Simulation summary

RPBE gives rhombohedral Fe2BiAlO6 (space group #146) a volume per atom of 11.6 Å^3/atom.
AM05 predicts that SrFeNO2 (space group P4/mmm) has a volume per atom of 11.1 Å^3/atom.
MACE-MPA-0 (machine-learned potential) predicts that cubic NiGdSb (space group #216) has a volume per atom of 22.0 Å^3/atom.
DFT-PBE predicts that LiNbO3 (space group P4/mbm) has a volume per atom of 11.5 Å^3/atom. In the lab, LiNbO3 (R3c) shows a volume of 10.63 Å³/atom (293 K, diffraction).
DFT-PBEsol gives iron pyrite (FeS2) a volume per atom of 12.6 Å^3/atom. As measured, it has a volume of 13.25 Å³/atom (295 K, diffraction).
PET-MAD-S 1.6+D3(BJ) (machine-learned potential) predicts that InAlSb2 (space group P-4m2) (+2.4% uniaxial strain along [001]) has a volume per atom of 31.8 Å^3/atom.
PBE+U gives Mn4V2O13 (space group Fmmm) a volume per atom of 11.6 Å^3/atom.
DFT-r2SCAN gives cubic Pb2SrTeO6 (space group #225) a volume per atom of 15.3 Å^3/atom.